Computed values

According to PBE, ordered GaP0.125As0.875 in Cm has an a of 13.40 Å, a unit cell dimension b of 4.044 Å, a c-axis length of 14.00 Å, a crystallographic density D_x of 4.948 g/cm³, an average nearest-neighbor distance of 2.462 Å and a lattice angle β of the conventional cell of 100.0 degrees.
According to PBE+D3(BJ), BiSbS3 in C2/m has an a of 14.22 Å, a unit cell dimension b of 3.854 Å, a c-axis length of 8.917 Å, a crystallographic density D_x of 5.822 g/cm³, an average nearest-neighbor distance of 2.573 Å and a lattice angle β of the conventional cell of 94.83 degrees.
According to PBE, ordered Mg0.25Zn0.75O in Cm has an a of 11.97 Å, a unit cell dimension b of 3.296 Å, a c-axis length of 5.685 Å, a crystallographic density D_x of 4.784 g/cm³, an average nearest-neighbor distance of 1.994 Å and a lattice angle β of the conventional cell of 118.3 degrees.
At the PBEsol level, an O-for-P substitution (next to 4 Al) in Al5InP2As4 in Pmm2 (1 in every 4 substituted) shows an a of 3.979 Å, a unit cell dimension b of 3.990 Å, a c-axis length of 16.46 Å, an average distance from the dopant site to its 4 nearest neighbors of 2.055 Å and a relative change in volume per atom of -4.565 %.
At the PBE+D3(BJ) level, a Cl-for-S substitution (next to 3 Zr) in VZrS4 in P-6m2 (+1% biaxial strain in the (0001) plane, 1/16 doping) shows an a of 3.390 Å, a c-axis length of 11.71 Å, an average distance from the dopant site to its 3 nearest neighbors of 2.637 Å and a relative change in volume per atom of 0.539 %.
According to PBE, Ga3Al3N5As in Cm has an a of 12.33 Å, a unit cell dimension b of 3.298 Å, a c-axis length of 7.877 Å and a lattice angle β of the conventional cell of 105.7 degrees.
According to PBEsol, diaspore (HAlO2) has an a of 9.411 Å, a unit cell dimension b of 2.847 Å and a c-axis length of 4.361 Å. In the lab, it shows a = 9.421, b = 2.845, c = 4.401 Å (diffraction, on the paper's own axes).
According to PBE, a Cu-for-Zn substitution in ordered Cd0.5Zn0.5S0.5Se0.5 in P3m1 (1 in every 9 substituted) has an a of 4.060 Å, a c-axis length of 6.853 Å, an average distance from the dopant site to its 4 nearest neighbors of 2.409 Å and a relative change in volume per atom of -1.064 %.